1. MnTl3LiCl6 (space group R-3m): r²SCAN+U+rVV10 formation energy from the elements -1.40 eV atom⁻¹
2. ThO2 (space group Fm-3m): HSE06 calculated minimum direct band gap 6.21 eV [measured: band gap = 5.4 eV (fluorite (cubic), single crystal, spectroscopic ellipsometry)]
3. AlPO4 (space group P-1): r²SCAN+rVV10 bulk modulus K 28 GPa [measured: AlPO4 (α-quartz type, P3121): bulk modulus = 29.3 GPa (298 K, adiabatic, Hill average from single-crystal constants, ultrasonic pulse)]
4. K2MnTe2 (space group Ibam): r2SCAN formation energy from the elements -1.10 eV atom⁻¹